First-principles data

With DFT (PBE), we obtain for rock-salt BaS in Fm-3m, #225 (remark: without LO-TO splitting) a highest optical phonon frequency at Γ of 138 cm-1. In experiments on it, the highest zone-centre phonon is 150 cm⁻¹ (infrared reflection TO mode). Calculations on Na5InGe2 in P21/m with MACE-MPA-0 (machine-learned potential) (remark: without LO-TO splitting) yield a highest optical phonon frequency at Γ of 217 cm-1. Calculations on ordered PbHf0.5Zr0.5O3 in Fm-3m, #225 with SevenNet-l3i5 (machine-learned potential) (remark: without LO-TO splitting) yield a highest optical phonon frequency at Γ of 808 cm-1. Calculations on InNbS4 in R-3m with DFT-LDA (remark: without LO-TO splitting) yield a highest optical phonon frequency at Γ of 379 cm-1. With MACE-MPA-0 (machine-learned potential), we obtain for O6Pb2SnTi in I4/m, #87 (remark: without LO-TO splitting) a highest optical phonon frequency at Γ of 714 cm-1. With PBE+D3(BJ), we obtain for InS in P-6m2 (on the lattice of InSe) (remark: without LO-TO splitting) a highest optical phonon frequency at Γ of 259 cm-1. Experiment gives unstrained InS (Pnnm) a highest zone-centre phonon of 317.6 cm⁻¹ (single crystal, 300 K, Raman scattering). Calculations on ordered ZnSe0.5Te0.5 in P3m1, #156 (+1% biaxial strain in the (0001) plane) with PET-OMat-S+D3(BJ) (machine-learned potential) (remark: without LO-TO splitting) yield a highest optical phonon frequency at Γ of 211 cm-1. Calculations on Cu2InLaO4 in C2/m, #12 with r2SCAN meta-GGA (remark: without LO-TO splitting) yield a highest optical phonon frequency at Γ of 664 cm-1. Calculations on In2S3 in R-3m, #166 (+0.75% biaxial strain in the (0001) plane) with DFT-LDA (remark: without LO-TO splitting) yield a highest optical phonon frequency at Γ of 289 cm-1. As measured, unstrained In2S3 (beta, I41/amd) has a highest zone-centre phonon of 368 cm⁻¹ (300 K, Raman). Calculations on O5SnW in I4mm, #107 with PET-MAD-S 1.6 (machine-learned potential) (remark: without LO-TO splitting) yield a highest optical phonon frequency at Γ of 1033 cm-1. Calculations on O3-type NaO2Ru with DFT (PBE) (remark: without LO-TO splitting) yield a highest optical phonon frequency at Γ of 484 cm-1. With PW91, we obtain for half-Heusler GeHfPt (remark: without LO-TO splitting) a highest optical phonon frequency at Γ of 176 cm-1. With GFN1-xTB (tight binding), we obtain for ordered Ge0.25Si0.75 in R3m, #160 (remark: without LO-TO splitting) a highest optical phonon frequency at Γ of 443 cm-1. Experiment gives Ge0.25Si0.75 (diamond-type random alloy, Fd-3m) a highest zone-centre phonon of 502 cm⁻¹ (film, 300 K, Raman scattering). Calculations on ordered InP0.5As0.5 in P-4m2, #115 (+1% uniaxial strain along [001]) with DFT-LDA (remark: without LO-TO splitting) yield a highest optical phonon frequency at Γ of 303 cm-1. Calculations on wurtzite GaP with DFT (PBEsol) (remark: without LO-TO splitting) yield a highest optical phonon frequency at Γ of 366 cm-1. In the lab, GaP (zinc blende, F-43m) shows a highest zone-centre phonon of 367 cm⁻¹ (Raman spectroscopy). Calculations on C3Mo2W in P-6m2, #187 (at 3 GPa) with DFT (PBEsol) (remark: without LO-TO splitting) yield a highest optical phonon frequency at Γ of 733 cm-1. With DFT (PBEsol), we obtain for CdGeTe4Tl2 in I-42m, #121 (+2% uniaxial strain along [001], other dimensions held) (remark: without LO-TO splitting) a highest optical phonon frequency at Γ of 213 cm-1. With DFT-LDA, we obtain for N2TaTi in P4/mmm, #123 (+2.4% biaxial strain in the (001) plane) (remark: without LO-TO splitting) a highest optical phonon frequency at Γ of 575 cm-1. Calculations on InPd in Pm-3m, #221 with PET-MAD-S 1.6 (machine-learned potential) (remark: without LO-TO splitting) yield a highest optical phonon frequency at Γ of 133 cm-1. Calculations on BiK4O5P in Amm2, #38 with PBEsol+D3 (remark: without LO-TO splitting) yield a highest optical phonon frequency at Γ of 999 cm-1. Calculations on rutile GeO2 in P4_2/mnm, #136 (+3.38% shear strain between [110] and [001]) with PET-OMat-S (machine-learned potential) (remark: without LO-TO splitting) yield a highest optical phonon frequency at Γ of 782 cm-1. In experiments on unstrained GeO2 (rutile, P42/mnm), the highest zone-centre phonon is 870 cm⁻¹ (single crystal, nonpolarized backscattering Raman). With r2SCAN meta-GGA, we obtain for Ag2BaO2 in I4_1/amd, #141 (remark: without LO-TO splitting) a highest optical phonon frequency at Γ of 518 cm-1. Calculations on Hf2NiSi4V in Pm, #6 with PET-OMat-S (machine-learned potential) (remark: without LO-TO splitting) yield a highest optical phonon frequency at Γ of 459 cm-1. Calculations on Bi2O2Se in I4/mmm, #139 (+1.5% uniaxial strain along [001]) with DFT (PBEsol) (remark: without LO-TO splitting) yield a highest optical phonon frequency at Γ of 441 cm-1. Calculations on LaReSbBi in I4/mmm with DFT (PBE) (remark: without LO-TO splitting) yield a highest optical phonon frequency at Γ of 162 cm-1. With BLYP, we obtain for an atomically thin sheet of AsBrW (+2% biaxial strain in its plane) (remark: without LO-TO splitting) a highest optical phonon frequency at Γ of 236 cm-1. Calculations on AlLuO6Sc2 in R3, #146 with DFT (PBE) (remark: without LO-TO splitting) yield a highest optical phonon frequency at Γ of 632 cm-1. Calculations on ordered Ta0.5Nb0.5N in Pmm2, #25 with DFT (PBE) (remark: without LO-TO splitting) yield a highest optical phonon frequency at Γ of 569 cm-1. Calculations on a sheet of GaSe (-0.8% uniaxial strain along a shortest lattice vector) with PET-MAD-S 1.6+D3(BJ) (machine-learned potential) (remark: without LO-TO splitting) yield a highest optical phonon frequency at Γ of 304 cm-1. Calculations on Ba6SnSiO10 in I-42m with MACE-MPA-0 (machine-learned potential) (remark: without LO-TO splitting) yield a highest optical phonon frequency at Γ of 819 cm-1. With rVV10, we obtain for BN in P6_3/mmc, #194 (+2% biaxial strain in the (0001) plane) (remark: without LO-TO splitting) a highest optical phonon frequency at Γ of 1221 cm-1. In the lab, unstrained BN (hexagonal, P63/mmc) shows a highest zone-centre phonon of 1370 cm⁻¹ (Lorentz oscillator parameters from literature infrared data). With DFT (PBEsol), we obtain for trigonal Te in P3_121, #152 (+2.25% uniaxial strain along [1-100], other dimensions held) (remark: without LO-TO splitting) a highest optical phonon frequency at Γ of 127 cm-1. Experiment gives unstrained Te (crystalline tellurium (helical chains), P3121) a highest zone-centre phonon of 144 cm⁻¹ (Raman spectroscopy).